Calculated properties

lithium chromite (LiCrO₂) (C2/m, no. 12); rigid-ion Morse (force field) (remark: doubtful: it relaxed to a cell whose proportions differ from the given one's by over 8%); volume: 8.8 Å³ per atom [observed: LiCrO2 (R-3m): volume 8.76 Å³/atom (diffraction)]
CoNi3Sn4 (P2/m); GGA-PBE; volume: 17.7 Å³ per atom
Bi₂BrO₄Y (P4/mmm, no. 123); GGA-PBE; volume: 17.9 Å³ per atom [observed: volume 17.10 Å³/atom (diffraction)]
gallium monophosphide (GaP) (P6₃/mmc, no. 194); GGA-PBE; volume: 17.5 Å³ per atom [observed: GaP (F-43m): volume 20.24 Å³/atom (diffraction)]